When orthorhombic Co$_{4}$Ni (space group Immm, No. 71) ((100) in-plane biaxial strain of +1.6%, no out-of-plane cell relaxation) is calculated with PET-OMat-S (machine-learned potential), the E$_{strain}$ is 7.510 meV atom⁻¹ and the mean biaxial stress (tension positive) is 6.780 GPa.

We ran PET-OMat-S (machine-learned potential) on cubic Cr$_{4}$AgZnSe$_{8}$ (space group F$\bar{4}$3m, No. 216) and found that its Voigt–Reuss–Hill shear modulus is 25.28 GPa, its VRH-averaged elastic modulus E is 67.55 GPa, its elastic tensor component C$_{11}$ is 97.57 GPa, its elastic tensor component C$_{12}$ is 54.33 GPa, its elastic tensor component C$_{44}$ is 28.06 GPa and its ν$_{H}$ is 0.336.

We ran PBEsol on tetragonal Pb$_{4}$SSe$_{2}$Te (space group P$\bar{4}$m2, No. 115) and found that its crystallographic density D$_{x}$ is 6.011 g/cm³, its nearest-neighbor distance averaged over all atoms is 2.918 Å, its a-axis lattice constant is 4.883 Å, its lattice constant c is 13.28 Å and its mean Pb-site bond distance (CN = 4) is 2.956 Å.

When trigonal sodium aluminum tungstate (NaAlW$_{2}$O$_{8}$) (space group P$\bar{3}$m1, No. 164) is calculated with HSE06, the average volume per atom is 14 Å3/atom.

When monoclinic Fe$_{2}$Co$_{2}$Ni$_{5}$ (space group C2/m, No. 12) is calculated with MEAM (force field), the lowest optical phonon frequency at Γ (imaginary shown as negative) is 170.0 cm⁻¹.

When rhombohedral MgLa$_{2}$HfO$_{6}$ (space group R3, No. 146) is calculated with SevenNet-l3i5 (machine-learned potential), the average volume per atom is 13 Å3/atom.

We ran MACE-MPA-0 (machine-learned potential) on tetragonal CrCo$_{7}$ (space group P4/mmm, No. 123) (+3% equibiaxial strain in (001)) and found that its average volume per atom is 11 Å3/atom.

When BeHgPbSe4 (space group Ama2) is calculated with PBEsol, the average volume per atom is 26 Å3/atom.

When orthorhombic cyanogen (C$_{2}$N$_{2}$) (space group Pbca, No. 61) (+2% equibiaxial strain in (001)) is calculated with G0W0+BSE, the binding energy E$_{b}$ of the lowest-energy direct exciton is 4.095 eV, the photon energy of the first optically allowed exciton resonance is 6.530 eV and the refractive index at 589 nm including excitonic effects is 1.512. Experiment gives C2N2 (Pbca) a refractive index of 1.462 (film, at 670 nm, 100 K, two-laser interferometry).

When cubic VSi (space group Fm$\bar{3}$m, No. 225) is calculated with PBEsol, the average volume per atom is 14 Å3/atom.

We ran vdW-DF-C09 on tetragonal Hf$_{2}$CrPt (space group P4/mmm, No. 123) and found that its density of states within about 0.2 eV of the Fermi energy is 0.763 states/eV per atom, its mean Fermi speed is 3.699 10⁵ m/s, its spin polarisation near the Fermi level is -24.58 % and its largest atomic spin magnetic moment is 0.538 μB.

We ran r²SCAN on tetragonal AgCuHgGeTe$_{4}$ (space group I$\bar{4}$, No. 82) (uniaxial strain ε = -0.8% along [110]) and found that its average volume per atom is 30 Å3/atom.

When Sn2CoN2 (space group I4/mmm) is calculated with RPA@PBEsol (remark: doubtful: it includes the strain energy of another functional's geometry), the formation energy per atom is 0.6 eV/atom.

When monoclinic CoPb$_{2}$ (space group C2/m, No. 12) is calculated with PBEsol, the lowest optical phonon frequency at Γ (imaginary shown as negative) is 50.75 cm⁻¹.

We ran PBEsol on monoclinic NiAgSn$_{2}$ (space group P2$_{1}$/m, No. 11) (uniaxial strain ε = -1.5% along [010]) and found that its d$_{max}$ from Sn to its first coordination shell is 3.401 Å and its mean transverse normal strain is 0.812 %.

When triclinic SrCaPd$_{2}$CuGe$_{3}$ (space group P1, No. 1) (uniaxial strain ε = +2% along [001]) is calculated with MACE-MPA-0 (machine-learned potential), the average volume per atom is 21 Å3/atom.

When tetragonal Au$_{5}$Si$_{3}$ (space group P4/mmm, No. 123) is calculated with HSE06, the average volume per atom is 17 Å3/atom.

We ran r²SCAN on cubic ZnCu$_{7}$ (space group Fm$\bar{3}$m, No. 225) and found that its density of states within about 0.2 eV of the Fermi energy is 0.297 states/eV per atom.

When hexagonal indium bismuthide (InBi) (space group P$\bar{6}$m2, No. 187) (uniaxial strain ε = +1% along [0001]) is calculated with PBEsol, the average volume per atom is 29 Å3/atom. Experiment gives unstrained InBi (P4/nmm) a volume of 29.88 Å³/atom (diffraction).

We ran PBEsol on hexagonal Mg$_{4}$IrPdIn$_{2}$ (space group P$\bar{6}$m2, No. 187) and found that its incompressibility is 84 GPa.

When tetragonal CaPt$_{2}$AlSn (space group P4/nmm, No. 129) (uniaxial strain ε = -1% along [110]) is calculated with CHGNet 0.3.0 (machine-learned potential), the E$_{strain}$ is 0.130 meV atom⁻¹ and the uniaxial stress σ (positive in tension) is -0.202 GPa.

When rhombohedral Cu$_{2}$AlInO$_{4}$ (space group R$\bar{3}$m, No. 166) (keeping the Cu$_{2}$InGaO$_{4}$ lattice) is calculated with PBEsol, the effective mass of electrons is 0.63 m0.

We ran PBEsol on MgHg3S2Se2 (space group R3m) and found that its lowest optical phonon frequency at Γ (imaginary shown as negative) is 19.87 cm⁻¹.

We ran r²SCAN on tetragonal LaRu$_{2}$GeSi (space group I4mm, No. 107) and found that its average volume per atom is 18 Å3/atom.

We ran PET-MAD-S 1.6 (machine-learned potential) on rhombohedral Al$_{7}$Bi$_{3}$As$_{2}$Sb$_{2}$ (space group R3m, No. 160) and found that its incompressibility is 52 GPa.

We ran PET-OMat-S+D3(BJ) (machine-learned potential) on C10H18Br2N4S2Sn (space group P-1) (at 1 GPa) and found that its lowest optical phonon frequency at Γ (imaginary shown as negative) is 49.57 cm⁻¹.

We ran r²SCAN on Ga2Sn4BiAs (space group Aem2) (+3.6% biaxial strain in the (001) plane) and found that its calculated E$_{g}$ is 0.0 eV.

When ScPd2Sb (space group Fm-3m) is calculated with PBEsol, the formation energy per atom is -0.8 eV/atom.

When Ti2SiCrC4 (space group #156) is calculated with PBEsol, the magnetization M is 0.2 μ_B/atom.

When cubic Nb$_{2}$MoNi (space group Fm$\bar{3}$m, No. 225) is calculated with r²SCAN, the lowest optical phonon frequency at Γ (imaginary shown as negative) is 158.4 cm⁻¹.

When monoclinic Y$_{4}$N$_{2}$STe$_{2}$ (space group C2/m, No. 12) is calculated with PET-MAD-S 1.6 (machine-learned potential), the Voigt–Reuss–Hill shear modulus is 35.16 GPa, the VRH-averaged elastic modulus E is 88.63 GPa, the ν$_{H}$ is 0.260, the longitudinal wave speed c$_{L}$ in a polycrystal is 4.609 km/s, the shear sound speed (polycrystalline) is 2.623 km/s and the Debye temperature (elastic) is 300.0 K.

When orthorhombic SrTaNO$_{2}$ (space group Pmc2$_{1}$, No. 26) (uniaxial strain ε = +2% along [010]) is calculated with PBEsol (remark: doubtful: two programs disagree under PBEsol), the optical extinction coefficient at a wavelength of 193 nm is 1.171.